First-principles data

rhombohedral Se₂Te₃Zn₅ (No. 160)
functional: PBE
a: 4.252 Å
lattice constant c: 51.96 Å
volumetric mass density: 5.313 g cm⁻³
mean distance to the closest neighbouring atom: 2.569 Å
shortest center-to-vertex distance in the Te coordination polyhedron: 2.635 Å
longest Te bond length in the first coordination shell: 2.674 Å

ScAlO3 (R3c)
functional: HSE06
calculated Eg (direct): 6.757 eV

rhombohedral CdCo₃O₄ (No. 167)
functional: PBE+U
largest local magnetic moment (spin contribution): 2.660 μ_B

BiSbTe₃, 2D sheet, +0.75% in-plane uniaxial strain perpendicular to the shortest lattice vector
functional: PBE+D4
strain energy: 0.287 meV/atom
σ2D (uniaxial, tensile positive): 0.408 N/m

hexagonal Mg₃Se₄Zn (No. 187)
functional: PBEsol
volumetric mass density: 3.965 g cm⁻³
mean distance to the closest neighbouring atom: 2.558 Å
a: 4.431 Å
lattice constant c: 11.19 Å
mean distance d_avg of the 5 nearest atoms from the Se site: 2.654 Å

galena (lead sulphide) (No. 225), +2.4% axial strain in the [001] direction
functional: revPBE
cell volume per atom: 28.4 Å³/atom
expt.: unstrained PbS (Fm-3m): volume = 25.91 Å³/atom (150 K, diffraction)

Li3PSeS3 (Ama2)
functional: LAK
calculated VBM–CBM gap: 3.01 eV

cubic SrHfO₃ (strontium hafnate) (No. 221), under an applied pressure of 20 GPa
functional: PBEsol
cell volume per atom: 12.5 Å³/atom

hexagonal Ca₂MnSi₃ (No. 191)
functional: PBE
cell volume per atom: 26.2 Å³/atom

YNiB4 (I4/mmm)
functional: PBE
enthalpy of formation: -0.58 eV/atom

orthorhombic Cl₃P₃Sr₂Zr₂ (No. 38), under an applied pressure of 1 GPa
functional: PBEsol
remark: doubtful
near-Fermi-level density of states (DOS, window half-width ≈ 0.2 eV): 0.107 states/eV per atom

orthorhombic CdHgTe₂ (No. 26), +1.2% axial strain in the [100] direction
functional: Stillinger-Weber (force field)
strain energy: 0.706 meV/atom
σ_uniaxial (tensile > 0): 0.533 GPa

rhombohedral MoS₄W (No. 160), (0001) biaxial strain, ε = +1.2%
functional: MACE-MPA-0+D3(BJ) (machine-learned potential)
cell volume per atom: 17.9 Å³/atom

Sn2S3Se, sheet, +6% uniaxial strain along a shortest lattice vector, other dimensions held
functional: r2SCAN
mean distance to the closest neighbouring atom: 2.568 Å
thickness between the outermost atoms: 3.172 Å
shortest center-to-vertex distance in the Se coordination polyhedron: 2.683 Å
longest Se bond length in the first coordination shell: 2.744 Å

MgZnTe2 (P3m1)
functional: r2SCAN
calculated VBM–CBM gap: 2.04 eV

monoclinic Si₄Ta₃Zr (No. 6), shear strain of +3.6% between the [001] and [010] directions
functional: PET-OMat-S (machine-learned potential)
strain energy: 9.260 meV/atom
stress in shear: 5.171 GPa

CsCl-type RuZr
functional: PBE
cell volume per atom: 17.5 Å³/atom
expt.: volume = 17.21 Å³/atom (diffraction)

cubic Ba₂BiO₆Sb (No. 225), uniaxially strained by +2% along [111], zero transverse strain
functional: PBE
mean distance to the closest neighbouring atom: 2.268 Å
shortest center-to-vertex distance in the Sb coordination polyhedron: 2.032 Å
longest Sb bond length in the first coordination shell: 2.032 Å

PdS₃Se₃Ta₂, 2D sheet
functional: PBEsol
calculated VBM–CBM gap: 0.00 eV

rhombohedral Sr₂NCl (strontium nitride chloride) (No. 166), (0001) biaxial strain, ε = -1%
functional: PBEsol
static dielectric constant: 14.9

orthorhombic Ge₂HfO₈Ti (No. 65)
functional: PBE
calculated VBM–CBM gap: 1.35 eV

orthorhombic B₅CMg₃ (No. 38), (010) in-plane biaxial strain of +2.4%, no out-of-plane cell relaxation
functional: PET-OMAD-S (machine-learned potential)
strain energy: 12.24 meV/atom
mean in-plane stress (negative in compression): 8.547 GPa

4H-SiC (P63mc)
functional: rev-vdW-DF2
enthalpy of formation: -0.29 eV/atom
expt.: formation enthalpy = -66.6 kJ/mol (4H)

cubic SiO₂ (silicon dioxide) (No. 227)
functional: PET-OMat-S (machine-learned potential)
cell volume per atom: 17.3 Å³/atom
expt.: volume = 15.04 Å³/atom (diffraction)